cubic Y2AuZn (Fm-3m, No. 225) by DFT (r2SCAN) => density of states within about 0.2 eV of the Fermi level 0.609 states/eV per atom, mean Fermi velocity 4.895 10⁵ m/s
orthorhombic TaSi3C4 (Amm2, No. 38) by SevenNet-0 (machine-learned potential) (remark: without LO-TO splitting) => highest zone-center phonon frequency 754 cm⁻¹
Zr4RhPdP2 (Pm) by optB88-vdW => density of states within about 0.2 eV of the Fermi level 0.692 states/eV per atom
rhombohedral Pb5Sn2Se2Te5 (R3m, No. 160) by DFT (PBEsol) (remark: doubtful: the gap is so narrow that the bands may be inverted) => hole mass (harmonic mean over directions) 0.085 m_e
monoclinic HgZn4S2Te3 (Cm, No. 8), -1.5% biaxial strain in the (001) plane by DFT (r2SCAN) => mean electron effective mass 0.12 electron masses
tetragonal CdPb3Se4 (I-42m, No. 121) by DFT (r2SCAN) (remark: without LO-TO splitting) => highest zone-center phonon frequency 157 cm⁻¹
trigonal V3WSi2C6 (P3m1, No. 156), P3m1 order with 8% unlike pairs by rMS-RPBEl => spin polarisation near the Fermi level 6.37 %, largest spin moment on one atom 0.277 μB
orthorhombic AuC2N3 (Cmcm, No. 63) by PET-MAD-S 1.6+D3(BJ) (machine-learned potential) => volume 13.6 Å³ per atom
cubic PuRu (Pm-3m, No. 221), +2.4% uniaxial strain along [110] by hybrid DFT (HSE06) (remark: doubtful) => net magnetic moment 2.30 μB per atom
hexagonal MgLa2N (P63/mmc, No. 194) by MVS (remark: doubtful) => density of states within about 0.2 eV of the Fermi level 0.867 states/eV per atom
monoclinic Zr2CoSi2 (C2/m, No. 12) by OFR2 => density of states within about 0.2 eV of the Fermi level 0.709 states/eV per atom
powellite (CaMoO4) by hybrid DFT (HSE06) => computed smallest direct gap 5.049 eV [observed: band gap = 3.79 eV (tetragonal scheelite, powder, UV-vis diffuse reflectance)]
HfIrNiSi2 (Cccm), on the lattice of HfCoNiSi2 by DFT (r2SCAN) => density of states within about 0.2 eV of the Fermi level 0.337 states/eV per atom
tetragonal TaMoRu3Co3 (P-4m2, No. 115) by DFT (PBEsol) => formation energy -0.12 eV per atom
tetragonal SrMoO3 (I4/mcm, No. 140) by vdW-DF2 => formation energy -2.78 eV per atom [observed: SrMoO3 (Pm-3m): formation enthalpy = -306 kcal/mol (298 K)]
AlB2-type TiB2 (P6/mmm, No. 191) by hybrid DFT (HSE06) => elastic constant C33 505.6 GPa, elastic constant C44 279.3 GPa, Poisson's ratio (Hill average) 0.114, longitudinal speed of sound in a polycrystal 11.94 km/s, transverse speed of sound in a polycrystal 7.882 km/s, elastic Debye temperature 1264 K [observed: C33 = 440 GPa (hexagonal, single crystal, 298 K), C44 = 262.6 GPa (single crystal, 300 K), Poisson's ratio = 0.11 (AlB2 type), longitudinal speed of sound = 11.3 km/s (ceramic, elastic shock wave velocity), transverse speed of sound = 7450 m/s (ceramic, ultrasonic), Debye temperature = 820 K (calorimetric, low temperature, acoustic modes only convention, low-temperature heat capacity)]
tetragonal Au2NiSn (P4/nmm, No. 129) by BEEF-vdW => elastic constant C33 103.4 GPa, elastic constant C44 2.18 GPa, Poisson's ratio (Hill average) 0.460, longitudinal speed of sound in a polycrystal 2.865 km/s, transverse speed of sound in a polycrystal 0.783 km/s, elastic Debye temperature 102.0 K
Zn2CdHg4STe6 (Cm) by DFT (r2SCAN) => lattice constant a 14.90 Å, lattice constant b 4.472 Å, lattice constant c 13.41 Å, density 6.883 g/cm³, mean distance to the nearest neighbour 2.666 Å, β of the conventional cell 95.60 °
Nb11Ru (Immm), +1.5% uniaxial strain along [010] by MACE-MPA-0 (machine-learned potential) => volume 17.9 Å³ per atom
monoclinic Rh3Co4Ni (Pm, No. 6), +2.25% shear strain between [100] and [010] by DFT (PBEsol) => density of states within about 0.2 eV of the Fermi level 1.439 states/eV per atom, spin polarisation near the Fermi level -16.74 %, largest spin moment on one atom 1.758 μB, energy relative to the unstrained cell 1.226 meV/atom, shear stress 1.537 GPa
tetragonal TaP (I41md, No. 109), +1.6% uniaxial strain along [110], other dimensions held by hybrid DFT (HSE06) => energy relative to the unstrained cell 5.941 meV/atom, uniaxial stress, positive in tension 7.462 GPa
tetragonal MgB2S4 (I4/m, No. 87) by DFT (LDA) => volume 16.2 Å³ per atom
tetragonal NbRu (P4/nmm, No. 129) by DFT (PBEsol) => volume 15.6 Å³ per atom [observed: NbRu (P4/mmm): volume = 15.88 Å³/atom (diffraction)]
triclinic C4H5N3O2 (P1, No. 1), -2% uniaxial strain along [010] by SOGGA => hole mass (harmonic mean over directions) 1.671 m_e